First-principles data

Compound; Symmetry; experiment; Theory; Volume [Å³ per atom]
olivine-type NaErGeO4; -; -; HSE06; 13.6
Zr2Rh3Pd3; Pmmm, No. 47; -; r2SCAN; 15.6
cuprite cuprous oxide; -; volume 12.96 Å³/atom (diffraction); r2SCAN; 12.8
I3Br; P-1, No. 2; -; r2SCAN+rVV10; 42.1